[GGA-PBEsol] Ti4S7O in P1, no. 1: mean atomic volume = 18.9 A^3/atom
[HSE] RbLiMgO2 in C2/m: mean atomic volume = 14.0 A^3/atom
[r²SCAN] Mg3Zn3HfO8 in C2/m, no. 12: mean atomic volume = 10.6 A^3/atom
[r²SCAN] CaGa2O4 (calcium gallate) in Fd-3m, no. 227: mean atomic volume = 11.7 A^3/atom [observed: CaGa2O4 (P21/c): volume = 13.29 Å³/atom (diffraction)]
[PET-OMAD-S (machine-learned potential)] Mg4TaNbN6 in Cm: mean atomic volume = 13.1 A^3/atom
[PET-OMat-S+D3(BJ) (machine-learned potential)] AlN (aluminum nitride) in P42/mnm, no. 136: mean atomic volume = 10.8 A^3/atom [observed: AlN (P63mc): volume = 10.43 Å³/atom (diffraction)]
[PET-MAD-S 1.6 (machine-learned potential)] Ti4CN in Cmmm: mean atomic volume = 12.7 A^3/atom
[vdW-DF3-opt2] LiZrPtIn in F-43m, no. 216: mean atomic volume = 17.2 A^3/atom